Within r²SCAN, TaHf<sub>2</sub>C<sub>3</sub> (P-3m1) is found to have an average volume per atom of 12 A^3/atom.

Within PET-MAD-S 1.6 (machine-learned potential), WZrN (P3m1) is found to have a ΔE<sub>f</sub> of -0.7 eV atom⁻¹.

Within GGA-PBE, La2O2Se (P-3m1) is found to have an average volume per atom of 21 A^3/atom. Experiment gives it a volume of 20.44 Å³/atom (diffraction).

RbLaO2 (R-3m) was studied in HSE06@PBE, where its calculated band gap equals 4.9 eV.

cubic ZnS was studied in GGA-PBEsol, where its average volume per atom equals 19 A^3/atom. As measured, it has a volume of 19.09 Å³/atom (diffraction).

B1 CsBr was studied in GW (G0W0 from PBEsol), where its calculated minimum vertical band gap equals 6.837 eV. As measured, CsBr (CsCl type, Pm-3m) has a band gap of 7.3 eV (mostly low-temperature values).

PdAl (P213) was studied in GGA-PBE, where its near-Fermi-level density of states (DOS, window half-width ≈ 0.2 eV) equals 0.264 states/eV per atom.

Al<sub>2</sub>ScYN<sub>4</sub> (R-3m) was studied in GGA-PBEsol, where its lattice constant a equals 3.112 Å, its cell parameter along the c axis equals 30.05 Å, its ρ equals 4.819 g/cm^3 and its mean nearest-neighbour distance equals 2.155 Å.

Within GGA-PBE, Mg4Se3S (Pm-3m) is found to have an energy of mixing ΔE<sub>mix</sub> (reference states: MgS and MgSe, both in space group Fm-3m) of 16.17 meV atom⁻¹.

Within GGA-PBEsol, chalcopyrite AlGaP<sub>2</sub> is found to have a lattice constant a of 5.455 Å, a cell parameter along the c axis of 10.91 Å, a ρ of 3.245 g/cm^3 and a mean nearest-neighbour distance of 2.361 Å.

Within PET-OMAD-S (machine-learned potential), ZrHf<sub>2</sub>C<sub>2</sub>N (P3m1) is found to have a ΔE<sub>f</sub> of -1.4 eV atom⁻¹.

CdZnO<sub>2</sub> (P4/mmm) was studied in GGA-PBEsol, where its G<sub>VRH</sub> equals 54.48 GPa, its Young's modulus E in the Hill approximation equals 146.8 GPa, its highest Γ-point phonon frequency of the simulation cell equals 477.7 1/cm, its Poisson's ratio (Voigt–Reuss–Hill average) equals 0.348, its longitudinal acoustic velocity (polycrystalline average) equals 5.576 km s⁻¹ and its polycrystalline shear wave velocity equals 2.694 km s⁻¹.